| formula | symmetry | case | method | remark | result | expt. |
|---|---|---|---|---|---|---|
| La2Ag2ZnHgGa4 | C222, No. 21 | - | PET-OMat-S (machine-learned potential) | - | heat of formation -0.46 eV per atom | - |
| TiSnS2Se2 | P-3m1, No. 164 | at 6 GPa | rVV10 | without LO-TO splitting | top zone-centre optical mode 354 1/cm | - |
| Nb5Mo | Cmmm, No. 65 | - | SevenNet-0 (machine-learned potential) | - | average volume per atom 17.9 Å^3/atom | - |
| ZnAsSe2S | P-1, No. 2 | - | rVV10 | - | isotropic shear modulus μ (Hill approximation) 13.42 GPa; Hill-averaged Young's modulus 35.35 GPa; νH 0.318 | - |
| TaRh | P4/mmm, No. 123 | - | r2SCAN | - | density of states within about 0.2 eV of the Fermi energy 0.732 states/eV per atom; Fermi-surface average of vF 6.340 10⁵ m/s; isotropic shear modulus μ (Hill approximation) 87.33 GPa; Hill-averaged Young's modulus 235.3 GPa; second-order elastic constant C11 406.2 GPa; second-order elastic constant C12 159.7 GPa | - |
| Ti4WV3C4 | R3m | - | PET-OMAD-S (machine-learned potential) | - | average volume per atom 11.9 Å^3/atom | - |
| MgCd3S4 | C2/m, No. 12 | - | r2SCAN+SOC | - | computed min. direct gap 1.286 eV | - |
| Hf3Zn2In | P4/mmm | +0.5% uniaxial strain along [001] | PBEsol | without LO-TO splitting | top zone-centre optical mode 188 1/cm | - |
| orthorhombic calcium titanium oxide | - | - | rigid-ion Morse (force field) | - | average volume per atom 11.2 Å^3/atom | volume = 11.18 Å³/atom (298 K, diffraction) |
| BeHg2Zn2Se5 | I-4m2, No. 119 | - | PBEsol | - | lowest zone-centre optic mode frequency (negative when imaginary) 24.28 1/cm | - |
| ScLiGa2 | R-3m, No. 166 | - | LDA | - | density of states within about 0.2 eV of the Fermi energy 0.368 states/eV per atom; Fermi-surface average of vF 5.052 10⁵ m/s | - |
| MgLaCuGa | F-43m, No. 216 | - | r2SCAN | - | mass density 5.754 g/cm^3; average distance from each atom to its closest neighbor 3.029 Å; unit-cell parameter a 6.995 Å; average nearest-neighbor distance at the 8-coordinate Mg site 3.029 Å | - |
| Mg3Cu2In | P4/mmm, No. 123 | - | r2SCAN | - | density of states within about 0.2 eV of the Fermi energy 0.288 states/eV per atom | - |
| Cd3Hg2Se5 | R3m, No. 160 | +1% biaxial strain in the (10-10) plane, other dimensions held | PBEsol+D3(BJ) | - | strain energy per atom 2.206 meV per atom; avg. in-plane stress (+ = tension) 1.195 GPa | - |
| RuBiSe | P21/c, No. 14 | - | CAM-B3LYP | - | computed E_gap 3.61 eV | - |
| HfFeGa5 | P4/mmm | - | TM | - | density of states within about 0.2 eV of the Fermi energy 0.359 states/eV per atom | - |
| Co3PtAl4 | R3, No. 146 | - | HSE06 | doubtful | energy of mixing ΔE_mix (reference states: PtAl and CoAl, both in space group P213) -161.2 meV per atom | - |
| TaNbTiN3 | Amm2 | on the lattice of TaNbVN3 | PBEsol | - | electrical resistivity at 300 K 23.4 μΩ-cm | - |
| Ba2HoSbO6 | Fm-3m | - | r2SCAN+SOC | not the ground state | largest atomic spin magnetic moment 3.811 μB; max. abs. orbital moment on a single atom 2.685 μB | - |
| Cd4SSe2Te | R3m, No. 160 | +2% biaxial strain in the (10-10) plane, other dimensions held | BEEF-vdW | - | computed E_gap 0.00 eV | - |
| PbCu2SiSe2Te2 | C2, No. 5 | - | PBEsol | - | average volume per atom 24.4 Å^3/atom | - |
| Pd8NiPt | Cmmm, No. 65 | - | PBEsol | - | energy of mixing ΔE_mix (reference states: Pd4Ni and Pd4Pt, both in space group I4/mmm) -0.542 meV per atom; νH 0.359; vL (polycrystal) 4.820 km s⁻¹; shear sound speed (polycrystalline) 2.259 km s⁻¹; Debye temperature from elastic constants 312.4 K | - |
| In5Ga2P5As2 | R3m, No. 160 | at 1 GPa | PBEsol | without LO-TO splitting | top zone-centre optical mode 365 1/cm | - |
| Ag2AuTlTiS4 | P-42m, No. 111 | - | vdW-DF-cx | doubtful: the cell and its end members may not have kept one structure | energy of mixing ΔE_mix (reference states: Ag3TlTiS4 and Au3TlTiS4, both in space group P-43m) 0.280 meV per atom | - |